{"compound": "hexagonal-diamond Ge", "space_group": "P63/mmc, hexagonal", "method": "PBE", "volume [Å³/atom]": 24.1, "measured": "Ge (Fd-3m): volume 22.63 Å³/atom (298 K, diffraction)"}
{"compound": "AlCu3", "space_group": "Pmmm, orthorhombic", "method": "EAM (force field)", "remark": "doubtful: it relaxed to a cell whose proportions differ from the given one's by over 8%", "volume [Å³/atom]": 13.2}
{"compound": "CN2Nb2W", "space_group": "P3m1, trigonal", "method": "PBE", "energy of formation [eV/atom]": -0.78}
{"compound": "HfSe2", "space_group": "P21/c, monoclinic", "method": "PBEsol", "volume [Å³/atom]": 22.3}